NaAsSe2 (Pbca) by B3LYP => lattice parameter a 6.005 angstrom, unit cell dimension b 25.510 angstrom, lattice parameter c 12.308 angstrom [measured: a = 5.83, b = 24.27, c = 11.82 Å (diffraction, on the paper's own axes)]
ZrS3 (P21/m) by revTPSS (remark: it relaxed far from the starting structure) => E_form -1.3 eV/atom [measured: formation enthalpy -619.8 kJ/mol (powder, assessed value from Chemical Thermodynamics of Zirconium)]
CuMnO2 (C2/m) by r²SCAN => V/N 11 Å3/atom [measured: volume 11.38 Å³/atom (diffraction)]
C40 TaSi2 (P6422) by SCAN => lattice parameter a 4.765 angstrom, lattice parameter c 6.527 angstrom [measured: a = 4.773, c = 6.552 Å (CrSi2 type)]
helvine (Mn4Be3Si3O12S) by vdW-DF2 => E_form -2.5 eV/atom
tetragonal AgHf (P4/nmm) by LAK => E_form 0.0 eV/atom
orthorhombic caesium hydroxide (Cmc21) by AM05 => theoretical band gap 3.8 eV
Zr3Al (Pm-3m) by BLYP => lattice parameter a 4.433 angstrom [measured: a = 4.392 Å (diffraction)]
rock-salt magnesium monoxide, using the r²SCAN-relaxed structure by RPA => B0 167 GPa [measured: bulk modulus 160 GPa (periclase, single crystal, 298 K, adiabatic)]
K3NaSn3Se8 (P4/nbm) by RPBE => lattice parameter a 8.736 angstrom, lattice parameter c 14.153 angstrom
orthorhombic antimony sulfide bromide (Pnma), geometry: r2SCAN-rVV10 by G0W0 and the Wannier-Mott model, for the lowest exciton, which may be dark or indirect (remark: estimated for the indirect exciton, with the direct one at 2.72 eV, and with the binding by the Wannier–Mott model) => theoretical Eg,opt 2.55 eV [measured: band gap 2.22 eV (SbSI type)]
Na2Be4(B2O5)(BO3)2 (P1) by r2SCANh => V/N 9 Å3/atom
clinopyroxene calcium magnesium disilicate by revPBE (remark: of the electrons alone, at long wavelengths) => refr. index 1.72, birefringence Δn 0.0419 [measured: refractive index 1.67 (diopside, at 589 nm, anisotropic crystal), size of the birefringence 0.029 (diopside, single crystal, natural gem mineral)]
galena (lead monosulfide) (Fm-3m) by PBE+D3 => shear modulus (isotropic average) 32.3 GPa, E (polycrystalline average) 81.6 GPa, isotropic transverse contraction ratio 0.264, c11 145 GPa, c12 14.2 GPa, c13 14.2 GPa [measured: shear modulus 31.9 GPa (galena, 298 K, Voigt-Reuss-Hill average), Young's modulus 70.2 GPa (rock salt, ultrasonic sound velocity), Poisson's ratio 0.27 (polycrystal), C11 127 GPa (rock salt, 300 K), C12 29.8 GPa (galena, single crystal, 298 K)]
monoclinic aluminium molybdate by HSE06 => theoretical minimum direct energy gap 5.47 eV
rock-salt hafnium(III) nitride (Fm-3m) by HSE06 => E_form -1.8 eV/atom [measured: formation enthalpy -369.4 kJ/mol (NaCl type)]